## C3Ge3Si5Sn [P3m1, trigonal]
r2SCAN results
energy of formation: 0.27 eV/atom

## Al2Rh2Si [P-3m1, trigonal]
r2SCAN results
energy of formation: -0.85 eV/atom

## Ba4Bi4GeSn [Cm, monoclinic]
PET-OMat-S (machine-learned potential) results
energy of formation: -0.66 eV/atom

## potassium uranate (K2UO4) [Cmmm, orthorhombic]
r2SCAN results
energy of formation: -2.79 eV/atom
experiment: K2UO4 (I4/mmm): formation enthalpy = -1921 kJ/mol (298.15 K, National Bureau of Standards evaluation of thermochemical measurements)

## CrN5Ta3V [R3m, rhombohedral]
HSE06 results
energy of formation: -0.98 eV/atom

## Mg3Nb2O8 [C2/m, monoclinic]
r2SCAN results
energy of formation: -3.01 eV/atom

## Ti3Co2NiSi3 [Cm]
PBEsol results
energy of formation: -0.44 eV/atom

## OSc2 [P63mc, hexagonal]
r2SCAN results
energy of formation: -2.10 eV/atom

## GeSb2Zn [R3m, rhombohedral]
r2SCAN results
remark: doubtful
energy of formation: 0.00 eV/atom

## Co3Fe2Ni2Pt [Pmm2, orthorhombic]
LDA results
remark: doubtful: it includes the strain energy of another functional's geometry
energy of formation: 0.01 eV/atom

## AlBi2O6Ti [R3, rhombohedral]
PBEsol results
energy of formation: -2.11 eV/atom

## KAlTe2 [C2/c]
PBEsol+D3 results
remark: doubtful: it includes the strain energy of another functional's geometry
energy of formation: -0.73 eV/atom